{"compound": "monoclinic ZnHgCdS3", "space_group": "Cm", "system": "(010) facet, 4.1 Å film", "method": "HSE06@PBE", "theoretical minimum direct band gap [eV]": 2.859}
{"compound": "orthorhombic AlGa2As3", "space_group": "Imm2", "system": "(100) facet, 8.1 Å film", "method": "DFT-PBE", "electron affinity [eV]": 4.0}
{"compound": "YGa2", "space_group": "P6/mmm", "system": "neutral Ga-on-Y antisite, 24-atom cell", "method": "DFT-r2SCAN", "electronic density of states near the Fermi level (within about 0.4 eV) [states/eV per atom]": 0.389}
{"compound": "cubic CaTiO3", "space_group": "Pm-3m", "method": "PBEsol+U", "K_0 [GPa]": 180, "lab value": "CaTiO3 (Pnma): bulk modulus 175 GPa (ultrasonic interferometry)"}
{"compound": "HfZrPt2Se8", "space_group": "C2/m", "method": "PBE+D3(BJ)", "remark": "doubtful: the cell and its end members may not have kept one structure", "enthalpy of mixing ΔH_mix from the P2/m end members HfPtSe4 and ZrPtSe4 [meV atom⁻¹]": 0.386}
{"compound": "hexagonal LaCl3", "space_group": "P63/m", "system": "(0001) surface, 10.8 Å film", "method": "DFT (LDA)", "electron affinity [eV]": 3.1}
{"compound": "monoclinic Ga4TeSe3", "space_group": "P2/m", "system": "freestanding sheet, 1 layer", "method": "PBE+D3(BJ)", "remark": "doubtful", "electron affinity [eV]": 3.8}
{"compound": "rhombohedral Al2PAs", "space_group": "R3m", "system": "N_P center, 1 in 7", "method": "HSE06@PBE", "theoretical largest energy gap near the Fermi level [eV]": 1.817, "theoretical HOMO-LUMO gap [eV]": 1.817}
{"compound": "Sr2LaRuO6", "space_group": "R-3", "system": "Sc substituting for La, 1 in 4", "method": "DFT-PBEsol", "remark": "not the ground state; doubtful: the moment doesn't fit the electron count, so bands are partly filled on this k-mesh", "total magnetization of the cell [μB]": 11.5, "largest local magnetic moment (spin contribution) [μB]": 1.421}
{"compound": "monoclinic Al2Sc3N5", "space_group": "C2/m", "method": "DFT (LDA)", "theoretical largest energy gap near the Fermi level [eV]": 0.354, "theoretical HOMO-LUMO gap [eV]": 0.354}
{"compound": "cubic YB6", "space_group": "Pm-3m", "system": "neutral C_i center, 28-atom cell", "method": "DFT-r2SCAN", "electronic density of states near the Fermi level (within about 0.4 eV) [states/eV per atom]": 0.114}
{"compound": "trigonal NiCoAs2", "space_group": "P-3m1", "system": "(11-20) facet, 3.6 Å film", "method": "PET-OMat-S (machine-learned potential)", "γ_surf [J m-2]": 0.5}